First-principles data

LDA run on Cd3B2Sn3C2 (space group P-6m2), +0.8% biaxial strain in the (0001) plane (remark: doubtful) finished: density of states within about 0.2 eV of the Fermi level = 0.242 states/eV per atom
r2SCAN run on Y3Ag4 (space group R-3) finished: density = 7.185 g/cm³, mean distance to the nearest neighbour = 2.928 Å, lattice constant a = 13.56 Å, lattice constant c = 6.075 Å, mean distance from the Ag site to its first shell of neighbours = 3.189 Å
PBEsol run on LiNiO2 (space group C2/m), pressurized to 10 GPa finished: lattice constant a = 4.868 Å, lattice constant b = 2.811 Å, lattice constant c = 5.566 Å, density = 5.239 g/cm³, mean distance to the nearest neighbour = 1.951 Å, mean distance from the Ni site to its 4 nearest neighbours = 1.924 Å [experiment: LiNiO2 (R-3m) at ambient pressure: density = 4.78 g/cm³]
MACE-MPA-0 (machine-learned potential) run on WN (space group P6_3/mmc) finished: volume = 9.9 Å³ per atom [experiment: WN (P-6m2): volume = 10.23 Å³/atom (diffraction)]
PBE+D3(BJ) run on MoSTe (space group R3m), +1.2% biaxial strain in the (0001) plane finished: calculated smallest direct gap = 1.322 eV
r2SCAN run on L10 TiAl finished: density = 3.870 g/cm³, mean distance to the nearest neighbour = 2.812 Å, lattice constant a = 2.812 Å, lattice constant c = 4.061 Å, mean distance from the Ti site to its 12 nearest neighbours = 2.832 Å [experiment: TiAl (tetragonal P4/mmm): a = 2.831, c = 4.067 Å (phase in multiphase Ta-doped Ti-Al alloy, XRD Rietveld refinement); TiAl (γ, L1_0, P4/mmm): density = 3.837 g/cm³]
PBE run on CrVO3 (space group R3c) finished: density of states within about 0.2 eV of the Fermi level = 0.501 states/eV per atom, spin polarisation near the Fermi level = -100 %, largest spin moment on one atom = 2.106 μB
PBE run on SrAl2ZrO6 (space group P4/mmm), pressurized to 6 GPa finished: mean electron effective mass = 0.61 electron masses
PBEsol run on rhombohedral Ba2BiTaO6, +1.6% biaxial (0001) strain at constant perpendicular cell length finished: lowest optical phonon at the zone centre (negative if imaginary) = 45.55 cm⁻¹
MACE-MPA-0 (machine-learned potential) run on RbAgCuBr4 (space group I-4m2) finished: volume = 35.8 Å³ per atom
PBEsol run on MnP-type CrP (space group Pnma) finished: density of states within about 0.2 eV of the Fermi level = 0.817 states/eV per atom
PBEsol run on Li2PtF6 (space group P4_2/mnm), (001)-plane biaxial strain: +2% (remark: doubtful) finished: hole mass (harmonic mean over directions) = 7.911 m_e